crystal  space group  case  theory  remark  result  lab value
In3ScO6  R-3  R-3 order with 12% unlike pairs  GGA-PBE  doubtful: it includes the strain energy of another functional's geometry  configurational energy (R3 ordering taken as zero) -5.910 meV/atom  -
hexagonal WO₃  P6/mmm  -2% biaxial strain in the (10-10) plane  SevenNet-0 (machine-learned potential)  -  strain-induced change in total energy 18.13 meV/atom; ⟨σ_∥⟩ (tension positive) -9.634 GPa  -
PbSnS2  P21/c  -  LDA  -  directionally averaged hole effective mass (harmonic mean) 0.262 m₀  -
WNb  Cmmm  -  GGA-PBEsol  -  density of states N(E) averaged over approximately E_F ± 0.2 eV 0.652 states/eV per atom; mean Fermi speed 7.227 10⁵ m/s  -
InSe  -  2D sheet  GGA-PBEsol  -  electron effective mass m* 0.31 m₀  -
zincblende HgSe  -  +3% biaxial strain in the (001) plane  r²SCAN  without LO-TO splitting  top zone-centre optical mode 115 cm⁻¹  unstrained HgSe (F-43m): highest zone-centre phonon 133 cm⁻¹ (90 K, Raman scattering)
orthorhombic ordered PbZr₀.₅Ti₀.₅O₃  Pmm2  -  GGA-PBEsol  -  calculated minimum direct band gap 2.505 eV  -
bcc W  -  -  MACE-MPA-0 (machine-learned potential)  -  mean atomic volume 16.0 Å^3/atom  volume 15.85 Å³/atom (diffraction)
trigonal GaAlCO  P3m1  -  GGA-PBEsol  -  C33 103.1 GPa; C44 68.73 GPa; polycrystalline Poisson's ratio ν (Hill average) 0.301; aggregate compressional wave velocity V_P 6.808 km s⁻¹; polycrystalline shear wave velocity 3.630 km s⁻¹; Θ_D (elastic) 531.7 K  -
rocksalt InSb  Fm-3m  -  GGA-PBEsol  without LO-TO splitting  top zone-centre optical mode 108 cm⁻¹  InSb (zincblende, F-43m): highest zone-centre phonon 179.6 cm⁻¹ (300 K, polarized micro-Raman)
hexagonal LiIr  P-6m2  +2.25% shear strain between [0001] and [11-20]  SevenNet-l3i5 (machine-learned potential)  -  strain-induced change in total energy 0.382 meV/atom; shearing stress (τ) 0.397 GPa  -
monoclinic ordered Cd₀.₅Hg₀.₅S₀.₂Se₀.₈  Cm  -  PET-MAD-S 1.6 (machine-learned potential)  -  lowest zone-centre optic mode frequency (negative when imaginary) 16.49 cm⁻¹  -
Mg4ZnO5  R-3m  -  SevenNet-0 (machine-learned potential)  -  C44 70.06 GPa; polycrystalline Poisson's ratio ν (Hill average) 0.261; aggregate compressional wave velocity V_P 7.774 km s⁻¹; polycrystalline shear wave velocity 4.422 km s⁻¹; Θ_D (elastic) 684.9 K  -
rhombohedral SrZrO₃  R3m  -  PBE0@PBE  -  calculated minimum direct band gap 6.450 eV  -
tetragonal Zr₂Pd₃AlCl₂  I-4m2  at 2 GPa  r²SCAN+D3(BJ)-ATM  -  density of states N(E) averaged over approximately E_F ± 0.2 eV 0.466 states/eV per atom  -
BiFeO3  P4mm  +1.6% biaxial strain in the (001) plane  vdW-DF  -  maximum spin magnetic moment on a single atom 3.721 μ_B  unstrained BiFeO3 (perovskite, R3c): ordered moment 3.7 μB (for Fe, neutron diffraction)